Simulation summary

crystal, space group, system, functional, volume [Å³/atom], measured
hexagonal tantalum molybdenum sulfide (TaMo3S8), "P-6m2, No. 187", -, r2SCAN+D3(BJ), 18.3, -
trigonal TaNbSSe3, "P3m1, No. 156", "(0001) biaxial strain, ε = +3%", PBE+D3(BJ), 21.2, -
rhombohedral AsIn3O6, "R3, No. 146", -, DFT-PBEsol, 12.7, -
wurtzite silicon carbide, -, -2.25% [11-20] uniaxial strain, rev-vdW-DF2, 10.3, unstrained SiC (P63mc): volume = 10.34 Å³/atom (diffraction)
cubic cesium lithium gallium chloride (Cs2LiGaCl6), "Fm-3m, No. 225", -, SevenNet-0 (machine-learned potential), 27.1, -
orthorhombic nitinol (TiNi), "Pmma, No. 51", 9 GPa, DFT (LDA), 12.0, TiNi (P21/m) at ambient pressure: volume = 13.69 Å³/atom (diffraction)
Cs2PbSnBr6, P4/mmm, P4/mmm order with 67% unlike pairs, DFT-PBEsol, 39.5, -
MgZn3O4, Cm, -, SevenNet-l3i5+D3(BJ) (machine-learned potential), 12.1, -
monoclinic HfZrGe2O8, "C2/m, No. 12", -, MACE-MPA-0 (machine-learned potential), 11.4, -
cubic platinum iridium silicide (PtIrSi), "F-43m, No. 216", -, DFT-PBEsol, 14.8, -
YLuN2, P4/mmm, -, LAK, 14.3, -
rhombohedral lead titanate (PbTiO3), "R3m, No. 160", +2% [0001] uniaxial strain, DFT-PBEsol, 12.5, "unstrained PbTiO3 (P4mm): volume = 12.66 Å³/atom (90 K, diffraction)"
Cd4Sb6ICl, C2, -, vdW-DF-cx, 31.3, -
trigonal cobalt zirconium silicide (Co2ZrSi6), "P-3m1, No. 164", -, PET-OMat-S (machine-learned potential), 14.8, -
trigonal yttrium scandium gallium nitride (Y3Sc2GaN6), "P3m1, No. 156", "(11-20) biaxial strain, ε = -0.8%", DFT-PBEsol, 12.3, -
orthorhombic AuCuSnBi intermetallic, "Pmm2, No. 25", -, DFT-PBE, 23.1, -